Computed values

cubic F6 Y1 Zr1 (Fm-3m, cubic), under uniaxial strain of +1% in the [110] direction by PET-OMAD-S (machine-learned potential) -> volume 19.5 Å³ per atom
rhombohedral I6 In1 Na2 Sb1 (R3, rhombohedral) by PET-OMAD-S (machine-learned potential) -> volume 39.8 Å³ per atom
triclinic Hg2 Mn1 S2 Se2 Zn1 (P1, triclinic), (001) plane strained biaxially by +3% by PBEsol -> volume 24.6 Å³ per atom
cubic aluminum antimonide (F-43m, cubic), (110) plane strained biaxially by -0.75% by r2SCAN -> volume 29.2 Å³ per atom [experiment: unstrained AlSb (F-43m): volume = 28.86 Å³/atom (diffraction)]
SnGe3Pb6 (I-4m2) by PBEsol -> volume 34.8 Å³ per atom
tetragonal Cu1 Pt4 (I4/m, tetragonal), (001) plane strained biaxially by -0.8% by PBEsol -> volume 14.3 Å³ per atom
rhombohedral Cd2 S3 Se2 Zn3 (R3m, rhombohedral) by PET-MAD-S 1.6 (machine-learned potential) -> volume 23.0 Å³ per atom
tetragonal Nb1 V2 (I4_1/amd, tetragonal) by HISS -> volume 14.7 Å³ per atom
rhombohedral ordered AlP0.2Sb0.8 (R3m, rhombohedral), at 4.5 GPa by vdW-DF2 -> volume 27.6 Å³ per atom
tetragonal Mg2 Pd3 Sc1 (P4/mmm, tetragonal) by rev-vdW-DF2 -> volume 16.8 Å³ per atom
orthorhombic ordered BeSe0.25S0.75 (Amm2, orthorhombic) by HSE06 -> volume 15.7 Å³ per atom
monoclinic Ga2 Mg1 (C2/c, monoclinic) by r2SCAN -> volume 18.4 Å³ per atom [experiment: Ga2 Mg1 (P63/mmc): volume = 19.01 Å³/atom (diffraction)]
tetragonal ordered Sc0.2Ga0.8N (I4/m, tetragonal) by r2SCAN -> volume 9.8 Å³ per atom
orthorhombic Ge1 Hf2 O8 Ti1 (Cmmm, orthorhombic) by LDA -> volume 10.9 Å³ per atom
Ta2AlC MAX phase (P6_3/mmc, hexagonal), (11-20) plane strained biaxially by -1% by PET-MAD-S 1.6 (machine-learned potential) -> volume 14.1 Å³ per atom
orthorhombic Pd1 Sn2 (Pnnm, orthorhombic) by HSE06 -> volume 22.4 Å³ per atom [experiment: Pd1 Sn2 (I41/acd): volume = 21.37 Å³/atom (diffraction)]
orthorhombic Ag2 Se3 Si1 (Cmc2_1, orthorhombic) by r2SCAN -> volume 24.7 Å³ per atom
hexagonal N6 Ta3 Ti1 V2 (P-6, hexagonal) by PBEsol -> volume 10.3 Å³ per atom
Zn2TeSe (Cm) by Stillinger-Weber (force field) -> volume 33.2 Å³ per atom
orthorhombic Be4 S2 Se3 Zn1 (Imm2, orthorhombic) by PBEsol -> volume 16.7 Å³ per atom
RbCuAg2TeSe (Cm) by r2SCAN -> volume 32.4 Å³ per atom
RhZn2In (I-4m2) by SCAN -> volume 15.1 Å³ per atom
wurtzite gallium nitride (P6_3mc, hexagonal), (10-10) plane strained biaxially by +2% by Tersoff (force field) -> volume 11.7 Å³ per atom [experiment: unstrained GaN (P63mc): volume = 11.52 Å³/atom (diffraction)]
MgAuCuSn (F-43m) by PET-OMat-S (machine-learned potential) -> volume 18.4 Å³ per atom